Simulation summary

Q: What does r2SCAN give for orthorhombic YSc2In2N5 (yttrium scandium indium nitride) (Imm2)?
A: The cell parameter a is 3.285 Å, the b is 4.681 Å, the c lattice constant is 16.34 Å, the calculated density is 6.323 g cm⁻³, the mean nearest-neighbor separation is 2.286 Å and the shortest Sc–neighbor distance in the first coordination shell is 2.262 Å.

Task: estimate the PBE result for monoclinic V5P4Br4 (Cm) (+2% (001) biaxial strain).
Answer: cell parameter a 12.26 Å, b 6.888 Å, c lattice constant 8.483 Å, calculated density 4.585 g cm⁻³, mean nearest-neighbor separation 2.403 Å and shortest P–neighbor distance in the first coordination shell 2.265 Å

Q: What does PBEsol give for trigonal MnZnSe2 (manganese zinc selenide) (P3m1) (-2.4% (11-20) biaxial strain)?
A: The cell parameter a is 3.999 Å, the c lattice constant is 6.482 Å, the calculated density is 5.018 g cm⁻³, the mean nearest-neighbor separation is 2.440 Å, the shortest Se–neighbor distance in the first coordination shell is 2.422 Å and the first-shell Se bond distance (max.) is 2.486 Å.
In experiments on unstrained Zn0.5Mn0.5Se (alloy, wurtzite, P63mc), the density is 4.7869 g/cm³ (X-ray density, X-ray diffraction).

Task: estimate the PBEsol result for tetragonal FeAg2GeTe4 (I-42m) (remark: not the ground state).
Answer: cell parameter a 7.754 Å, c lattice constant 6.303 Å, calculated density 7.488 g cm⁻³ and mean nearest-neighbor separation 2.713 Å

Q: What does r2SCAN+D3(BJ) give for PAsO4 (Pnma) (-3% biaxial strain in the (100) plane)?
A: The cell parameter a is 8.551 Å, the b is 4.883 Å, the c lattice constant is 6.902 Å, the calculated density is 3.915 g cm⁻³, the mean nearest-neighbor separation is 1.570 Å and the shortest P–neighbor distance in the first coordination shell is 1.479 Å.
In experiments on PAsO4 (Pnma), a = 8.431, b = 5.023, c = 7.204 Å (diffraction, on the paper's own axes).

Task: estimate the PBE result for orthorhombic RbKVSb (rubidium potassium vanadium antimonide) (Pbcm).
Answer: cell parameter a 7.097 Å, b 14.23 Å and c lattice constant 6.106 Å

Task: estimate the PBE result for Co4Hf4Ge7 (I4/mmm) (-0.5% biaxial strain in the (001) plane).
Answer: cell parameter a 13.13 Å, c lattice constant 5.223 Å, calculated density 10.75 g cm⁻³, mean nearest-neighbor separation 2.526 Å, shortest Ge–neighbor distance in the first coordination shell 2.424 Å and first-shell Ge bond distance (max.) 3.143 Å

Task: estimate the PBEsol result for trigonal Al5GaN6 (aluminum gallium nitride) (P31m) (-4.5% uniaxial deformation along [0001]).
Answer: cell parameter a 5.468 Å, c lattice constant 4.799 Å, calculated density 3.858 g cm⁻³, mean nearest-neighbor separation 1.883 Å, shortest Al–neighbor distance in the first coordination shell 1.877 Å and first-shell Al bond distance (max.) 1.890 Å

Q: What does PBEsol give for monoclinic MoWGeSi3 (Cm) (+4.5% uniaxial deformation along [100])?
A: The cell parameter a is 8.929 Å, the b is 3.197 Å, the c lattice constant is 6.459 Å, the calculated density is 8.555 g cm⁻³, the mean nearest-neighbor separation is 2.602 Å and the shortest Ge–neighbor distance in the first coordination shell is 2.647 Å.

Task: estimate the PBE result for monoclinic copper cobalt tin selenide (C2).
Answer: cell parameter a 8.056 Å, b 11.41 Å, c lattice constant 5.689 Å, calculated density 5.559 g cm⁻³, mean nearest-neighbor separation 2.429 Å and β angle of the conventional unit cell 134.9 degrees
In the lab, Cu2CoSnSe4 (tetragonal, I-42m) shows a density of 5.6699 g/cm³ (X-ray density).

Q: What does PBE give for triclinic Ir2FeMnLaAs12 (P-1)?
A: The cell parameter a is 7.360 Å, the b is 7.361 Å, the c lattice constant is 7.366 Å, the calculated density is 8.270 g cm⁻³ and the mean nearest-neighbor separation is 2.435 Å.

Q: What does PBE give for SrMg2N2 (P-3m1) (-1.2% biaxial strain in the (0001) plane)?
A: The cell parameter a is 3.596 Å, the c lattice constant is 6.440 Å, the calculated density is 3.782 g cm⁻³, the mean nearest-neighbor separation is 2.272 Å, the shortest N–neighbor distance in the first coordination shell is 2.153 Å and the first-shell N bond distance (max.) is 2.269 Å.
Experimentally, unstrained SrMg2N2 (P-3m1) has a = 3.622, c = 6.359 Å.

Task: estimate the PBE result for monoclinic CdZnW2O8 (cadmium zinc tungsten oxide) (P2).
Answer: cell parameter a 4.910 Å, b 5.973 Å, c lattice constant 5.050 Å, calculated density 7.553 g cm⁻³, mean nearest-neighbor separation 1.906 Å and β angle of the conventional unit cell 91.14 degrees

Q: What does PBE+D3(BJ) give for zinc-blende cadmium sulfide?
A: The cell parameter a is 5.855 Å, the calculated density is 4.782 g cm⁻³, the mean nearest-neighbor separation is 2.535 Å and the minimum distance from Cd to any other atom is 2.535 Å.
When it is measured, a = 5.82 Å (cubic, X-ray diffraction) and the density is 4.82 g/cm³ (cubic).

Task: estimate the PBE result for MnP-type palladium monosilicide (Pnma) (+1.5% (001) biaxial strain).
Answer: cell parameter a 5.700 Å, b 3.525 Å, c lattice constant 6.083 Å, calculated density 7.309 g cm⁻³, mean nearest-neighbor separation 2.464 Å and shortest Pd–neighbor distance in the first coordination shell 2.464 Å
Experiment gives PdSi (Pnma) a = 5.599, b = 3.381, c = 6.133 Å (diffraction, on the paper's own axes). Experiment gives unstrained PdSi (Pnma) a density of 7.69 g/cm³.

Task: estimate the PBE result for tetragonal PbLi2NAs (P4/mmm) (+1% (001) biaxial strain).
Answer: cell parameter a 4.208 Å, c lattice constant 4.711 Å, calculated density 6.172 g cm⁻³, mean nearest-neighbor separation 2.328 Å, shortest Pb–neighbor distance in the first coordination shell 2.356 Å and first-shell Pb bond distance (max.) 2.356 Å